First-principles data

| Crystal | Symmetry | experiment | Functional | net magnetization [μ_B/atom] |
|---|---|---|---|---|
| BeMg<sub>2</sub>F<sub>6</sub> | P2<sub>1</sub> | - | DFT (PBE) | 0.0 |
| Bi2AsS2 | C2/m | - | vdW-DF-cx | 0.0 |
| CuNiMnSb | F-43m | saturation moment per atom 0.9625 μB (LiMgPdSb-type cubic Heusler, powder, 5 K, SQUID VSM magnetisation) | r2SCAN meta-GGA | 1.1 |
| Lu2PtSi | Amm2 | - | r2SCAN meta-GGA | 0.0 |
| La<sub>2</sub>B<sub>3</sub>C<sub>5</sub> | Amm2 | - | r2SCAN meta-GGA | 0.0 |
| AgK<sub>2</sub>F<sub>5</sub> | P4/mmm | - | r2SCAN meta-GGA | 0.0 |
| LiOH | R3m | - | r²SCAN+rVV10 | 0.0 |
| Pd<sub>2</sub>LuSi<sub>2</sub> | I4/mmm | - | r2SCAN meta-GGA | 0.0 |